Calculated properties

FeAg2CuO4 (space group P2/m, #10) by hybrid DFT (HSE06) (remark: doubtful) -> calculated widest gap near the Fermi level 0.935 eV, calculated gap between filled and empty levels 0.935 eV, largest spin moment on one atom 1.998 μB
CsMg4P2As (space group P4/mmm, #123), Te_As center, 1 in 4 by DFT (PBEsol) -> calculated widest gap near the Fermi level 0.989 eV, calculated gap between filled and empty levels 0.000 eV
BiSb3Se4Te2 (space group Cm, #8), Cl_Se center (site 2 of 4), 1 in 12 by HSE06+D3(BJ) -> calculated widest gap near the Fermi level 0.649 eV, calculated gap between filled and empty levels 0.000 eV
Ga2BP3 (space group P3m1), neutral Ga vacancy (site 4 of 4), 48-atom cell by hybrid DFT (HSE06) (remark: doubtful: the moment doesn't fit the electron count, so bands are partly filled on this k-mesh) -> calculated widest gap near the Fermi level 0.528 eV, calculated gap between filled and empty levels 0.000 eV, net spin moment of the cell 1.5 μB, largest spin moment on one atom 0.360 μB
In5GaP2As4 (space group P3m1, #156), As_P⁰ center (next to 3 Ga and 1 In), 48-atom cell by hybrid DFT (HSE06) -> calculated widest gap near the Fermi level 0.474 eV, calculated gap between filled and empty levels 0.474 eV
CsKCd2P2 (space group P-3m1, #164), Cs_K⁰ center, 24-atom cell by r2SCAN0 -> calculated widest gap near the Fermi level 1.880 eV, calculated gap between filled and empty levels 1.880 eV
LaO2 (space group Immm, #71), Zr_La center, 1 in 10 by DFT (r2SCAN) -> calculated widest gap near the Fermi level 1.382 eV, calculated gap between filled and empty levels 1.382 eV
Sr3InRhO6 (space group R-3c), Ni substituting for Rh, 1 in 4 by hybrid DFT (HSE06) -> calculated widest gap near the Fermi level 2.076 eV, calculated gap between filled and empty levels 1.273 eV, net spin moment of the cell 1 μB, largest spin moment on one atom 0.957 μB
fergusonite LaNbO4 (space group C2/c) by DFT (PBEsol) -> calculated widest gap near the Fermi level 4.104 eV, calculated gap between filled and empty levels 4.104 eV [measured: band gap 4.35 eV (monoclinic fergusonite, powder, UV-vis diffuse reflectance)]
HfZrSnS6, 2D form by HSEsol -> calculated widest gap near the Fermi level 1.568 eV, calculated gap between filled and empty levels 1.568 eV
tetragonal SrTiO3 (space group I4/mcm), Ru substituting for Ti, 1 in 8 by hybrid DFT (HSE06) (remark: doubtful) -> calculated widest gap near the Fermi level 1.292 eV [measured: undoped SrTiO3 (perovskite, I4/mcm): band gap 3.26 eV (single crystal, 3 K, optical absorption)]
CaBiS2Br (space group C2/m, #12), As_S center (4-fold site), 1 in 12 by CAM-B3LYP (remark: doubtful) -> calculated widest gap near the Fermi level 4.127 eV
scheelite ZrGeO4, vanadium substitutional on zirconium, 1 in 8 by hybrid DFT (HSE06) -> calculated widest gap near the Fermi level 3.182 eV, calculated gap between filled and empty levels 3.182 eV, net spin moment of the cell 1 μB, largest spin moment on one atom 0.967 μB
chalcopyrite AgInSe2 (space group I-42d, #122) by r2SCAN+D3(BJ) -> calculated widest gap near the Fermi level 0.415 eV, calculated gap between filled and empty levels 0.415 eV [measured: band gap 1.18 eV]
Ga3Al10Zn2P6As9 (space group Cm, #8), far pair by r2SCAN+rVV10 -> calculated widest gap near the Fermi level 1.641 eV, calculated gap between filled and empty levels 0.000 eV
BeZn2S3 (space group Imm2, #44) by hybrid DFT (HSE06) -> calculated widest gap near the Fermi level 4.122 eV, calculated gap between filled and empty levels 4.122 eV